DFT results

r²SCAN gives BaSe (#160) a V/N of 36.6 Å³ per atom. Measurements on BaSe (Fm-3m) find a volume of 35.94 Å³/atom (diffraction).
HSE06 predicts that Co2Al5 (#12) has a V/N of 13.0 Å³ per atom. In experiments on Co2Al5 (P63/mmc), the volume is 13.67 Å³/atom (diffraction).
PBEsol predicts that Cd2HgCu2S5 (#160) has a V/N of 21.2 Å³ per atom.
PET-MAD-S 1.6 (machine-learned potential) predicts that famatinite Cu3SbS4 (+0.8% equibiaxial strain in (100)) has a V/N of 19.5 Å³ per atom. Experimentally, unstrained Cu3SbS4 (I-42m) has a volume of 19.49 Å³/atom (diffraction).
LDA gives MoGeC2 (#156) a V/N of 12.1 Å³ per atom.
r²SCAN gives KNaSn2Cl6 (#146) a V/N of 32.3 Å³ per atom.
HSE06 predicts that Rb2TlKH4 (#65) has a V/N of 24.2 Å³ per atom.
HSE06 predicts that LaPtInGa2 (F222) has a V/N of 20.9 Å³ per atom.
r²SCAN gives K4BeP2 (R-3m) a V/N of 32.2 Å³ per atom. Experiment gives it a volume of 32.36 Å³/atom (diffraction).
r²SCAN predicts that SnGe (#164) (+1.6% equibiaxial strain in (0001)) has a V/N of 29.7 Å³ per atom.
PET-OMat-S (machine-learned potential) predicts that Sc2AsSe (#194) has a V/N of 20.8 Å³ per atom.
PET-OMat-S (machine-learned potential) predicts that LiIrBi2O6 (#146) has a V/N of 13.2 Å³ per atom.